First-principles data

Compound  Symmetry  Case  experiment  Theory  Remark  Result
FeZnAsCl  Cm  -  -  PBE  doubtful  density of states within about 0.4 eV of the Fermi energy 0.721 states/eV per atom
WReSe₄  P-6m2  -  -  optB88-vdW  -  density of states within about 0.2 eV of the Fermi energy 0.564 states/eV per atom
elpasolite Cs2LiYCl6  Fm-3m  -1.6% uniaxial strain along [001]  unstrained Cs2LiYCl6 (Fm-3m): volume = 28.82 Å³/atom (diffraction)  LDA  -  atomic volume 25.8 Å³/atom
InGaO3  Cm  -1.2% uniaxial strain along [010]  -  PBE  doubtful: the result may have an error that comes from the set-up or the analysis  first-shell O bond distance (max.) 2.212 angstrom